Calculated properties

FeCoAl2 intermetallic [#26] by SevenNet-0 (machine-learned potential) -> formation enthalpy -0.43 eV atom⁻¹
SnBiSbSe4 [#160], uniaxially strained by +2% along [0001] by PBEsol -> DOS near E_F (about ±0.2 eV) 0.350 states/eV per atom, strain energy 0.950 meV/atom, axial stress under uniaxial loading (tensile positive) 0.379 GPa
Bi-I by PW91 -> max. Γ phonon freq. (computed cell) 104.9 cm^-1
magnesium cadmium zinc oxide Mg3CdZn2O6 [#8], +2% equibiaxial strain in (001), other strain components zero by SevenNet-0 (machine-learned potential) -> strain energy 7.739 meV/atom, average in-plane normal stress (+ tensile, − compressive) 4.603 GPa
NiPd intermetallic [#187] by PET-OMat-S (machine-learned potential) (remark: without LO-TO splitting) -> ω_max(Γ) 245 cm^-1
delta′-NbN [P63/mmc], +1.6% uniaxial strain along [0001] by PBE -> theoretical energy gap 0.00 eV [experiment: unstrained NbN (Fm-3m): band gap = 0 eV (a metal, no gap)]
lanthanum lutetium aluminum oxide LaLuAl2O6 [#121], -1.2% equibiaxial strain in (100) by PBEsol -> average volume per atom 10.2 Å³/atom
In2AsN [P-4m2], -2% biaxial strain in the (001) plane by PBE+D3(BJ) (remark: doubtful) -> DOS near E_F (about ±0.2 eV) 0.177 states/eV per atom
PdZnPb8 [C222] by PET-OMAD-S (machine-learned potential) (remark: without LO-TO splitting) -> ω_max(Γ) 133 cm^-1
MnNiZn2 intermetallic [#123] by r²SCAN+rVV10 -> DOS near E_F (about ±0.2 eV) 0.540 states/eV per atom, average electron speed at the Fermi level 4.647 10⁵ m/s, spin polarization near the Fermi level -48.74 %, maximum local spin moment 3.177 μB
InAl2N3 [P63mc], +1.12% shear strain between [1-100] and [0001] by PBEsol -> mean nearest-neighbour (NN) spacing 1.923 Å, shortest bond length from N to its first coordination sphere 1.870 Å, d_max from N to its first coordination shell 2.183 Å
ZrSi2N4 [#11] by PBE (remark: doubtful: it includes the strain energy of another functional's geometry) -> formation enthalpy -1.09 eV atom⁻¹
cadmium mercury sulfide Cd2HgS3 [#156], +2% equibiaxial strain in (0001) by PBE -> minimum optical phonon frequency ω_min at the Γ point (imaginary modes negative) 25.63 cm^-1
sodium bismuth oxide NaBiO2 [#166] by SevenNet-0 (machine-learned potential) -> minimum optical phonon frequency ω_min at the Γ point (imaginary modes negative) 30.26 cm^-1
SnSSe [Imm2], on the lattice of MoSSe by PBE+D3(BJ) -> DOS near E_F (about ±0.4 eV) 0.511 states/eV per atom
trigonal Te [#152] by LDA -> elastic tensor component C44 49.12 GPa, Hill-averaged Poisson ratio 0.240, polycrystalline longitudinal sound velocity 3.335 km/s, polycrystalline shear wave velocity 1.950 km/s, θ_D from the mean sound velocity 202.6 K [experiment: C44 = 30.9 GPa (at room temperature, on a single crystal), Poisson's ratio = 0.33 (hexagonal), longitudinal speed of sound = 2610 m/s (hexagonal, 293 K), transverse speed of sound = 1.41 km/s (polycrystal, 98% dense, ultrasonic pulse-echo), Debye temperature = 153 K (trigonal)]
Sc2MnS4Cl2 [#139] by PET-OMat-S (machine-learned potential) -> formation enthalpy -1.32 eV atom⁻¹
orthorhombic NaOH, uniaxially strained by -0.5% along [100] by PBE (remark: doubtful) -> hole conductivity effective mass (directional harmonic mean) 1.488 mₑ
Fe2Pt2Pd3 [I4/mmm] by PBEsol (remark: doubtful: it includes the strain energy of another functional's geometry) -> formation enthalpy -0.05 eV atom⁻¹
In3GaSe3S [P3m1] by HSE06@PBE -> theoretical lowest direct band-gap energy E_dir 1.055 eV
LaGd3S6 [P3m1] by MACE-MPA-0 (machine-learned potential) -> B_0 65 GPa
EuCo3Ag2 intermetallic [#191] by PBEsol -> maximum local spin moment 6.351 μB
calcium titanium sulfide CaTi2S4 [#141] by LDA -> DOS near E_F (about ±0.4 eV) 0.756 states/eV per atom, spin polarization near the Fermi level 24.02 %, maximum local spin moment 0.401 μB
lutetium cobalt zirconium oxide Lu2CoZrO6 [#225] by r²SCAN+rVV10 -> total magnetic moment per atom 0.30 μB per atom